Simulation summary

AgCl12NbTa (P1) by BEEF-vdW -> formation energy -1.23 eV/atom
AuLiNb (Cmme), pressurized to 3 GPa by DFT (r2SCAN) -> lattice constant a 3.997 Å, lattice constant b 3.985 Å, lattice constant c 12.09 Å, density 10.24 g/cm³, mean distance to the nearest neighbour 2.697 Å, shortest distance from Nb to its first shell of neighbours 2.822 Å
Ru4GeSi3 (R3) by hybrid DFT (HSE06) -> calculated band gap 0.70 eV
BaNiO4Sr2 (C2/c), pressurized to 7.5 GPa by r2SCAN+rVV10 -> largest spin moment on one atom 1.355 μB
BaMg2P4Sr3 (Cm) by DFT-PBEsol -> formation energy -1.04 eV/atom
Zn6SSe4Te (P3m1) by Stillinger-Weber (force field) -> elastic constant C44 27.86 GPa, Poisson's ratio (Hill average) 0.317, longitudinal speed of sound in a polycrystal 4.921 km/s, transverse speed of sound in a polycrystal 2.545 km/s, elastic Debye temperature 296.5 K
F6NO2Pt (Cmmm), pressurized to 3 GPa by rVV10 -> lowest optical phonon at the zone centre (negative if imaginary) -42.53 cm⁻¹
Ca4MgS3Te2 (Imm2) by DFT (r2SCAN) -> volume 25.8 Å³/atom
CsF4Ga (P4/mmm) by PET-MAD-S 1.6 (machine-learned potential) -> formation energy -3.04 eV/atom
3R-S2W (R3m) by GFN1-xTB (tight binding) (remark: doubtful: it relaxed to a cell whose proportions differ from the given one's by over 8%) -> volume 16.9 Å³/atom [lab value: volume = 17.74 Å³/atom (diffraction)]
B1 AlN by DFT (LDA) -> calculated band gap 4.67 eV [lab value: AlN (P63mc): band gap = 6.0 eV (direct)]
PtS6Se2Sn3 (P3m1) by PET-OMat-S+D3(BJ) (machine-learned potential) -> volume 22.1 Å³/atom
Rb2Se (Fdd2), lattice parameters set to Cs2Se values by DFT-PBEsol -> static dielectric constant 11.5
BaHg3La2 (P4/mmm), lattice parameters set to CaLa2Hg3 values by DFT (LDA) -> density of states within about 0.2 eV of the Fermi level 0.982 states/eV per atom
In2LuN4Sc (P2/m) by mBEEF -> formation energy -0.88 eV/atom
Ag2MgSn (P4/mmm) by DFT-PBEsol -> formation energy -0.15 eV/atom
Co2Fe8InSn (I4/mmm) by DFT-PBEsol -> density of states within about 0.4 eV of the Fermi level 0.974 states/eV per atom, spin polarisation near the Fermi level -21.65 %, shear modulus (Hill average) 75.56 GPa, Young's modulus (Hill average) 196.7 GPa, elastic constant C11 285.6 GPa, elastic constant C12 62.50 GPa
Mg2SeTe3Zn2 (P-4m2), lattice parameters set to Cd2Zn2SeTe3 values by hybrid DFT (HSE06) (remark: without LO-TO splitting) -> highest zone-center phonon 301 cm-1
CuGa6La (P4/mmm) by DFT-PBEsol -> formation energy -0.42 eV/atom
AlAs5Ga2In2 (R3m), lattice parameters set to In2Ga2AlP5 values by MS2 -> calculated band gap 0.72 eV
Zr2HfS2Se4 (P3m1) by DFT (LDA) (remark: doubtful: it includes the strain energy of another functional's geometry) -> formation energy -1.44 eV/atom
CdLaMg4 (P4/mmm) by r2SCAN-L -> formation energy -0.08 eV/atom
laitakarite (Bi4SSe2), pressurized to 1.5 GPa by r2SCAN+D3(BJ) (remark: without LO-TO splitting) -> highest zone-center phonon 221 cm-1
ZrCuAl2 (P4/mmm) by HISS -> calculated band gap 0.00 eV
V3B4 (Immm) by DFT-PBEsol -> volume 8.3 Å³/atom [lab value: volume = 8.62 Å³/atom (295 K, diffraction)]
InPPd5 (P4/mmm), lattice parameters set to Ni5InP values by DFT (r2SCAN) -> mean distance to the nearest neighbour 2.338 Å, mean distance from the Pd site to its first shell of neighbours 2.463 Å
B2 CaTe, pressurized to 1.5 GPa by QSGW -> calculated smallest direct gap 0.757 eV
Cd2PbRb2Se4 (C2/m), uniaxial [010] strain of +1% by r2SCAN+rVV10 -> energy relative to the unstrained cell 0.419 meV/atom, uniaxial stress, positive in tension 0.436 GPa
AsHSr (R3m) by DFT-PBEsol -> elastic constant C13 22.98 GPa, elastic constant C33 56.83 GPa, elastic constant C44 29.98 GPa, Poisson's ratio (Hill average) 0.252, longitudinal speed of sound in a polycrystal 3.959 km/s, transverse speed of sound in a polycrystal 2.280 km/s
Ba2O6SnTi (Fm-3m) by DFT (LDA) -> formation energy -3.05 eV/atom
rock-salt InN (Fm-3m), biaxially strained by -0.8% in the (110) plane by optB88-vdW -> calculated band gap 0.00 eV [lab value: unstrained InN (P63mc): band gap = 0.7 eV (300 K, direct)]
GdO4Ta (P2/c), biaxially strained by +2% in the (001) plane, cell otherwise fixed by PBEsol+SOC -> calculated band gap 3.15 eV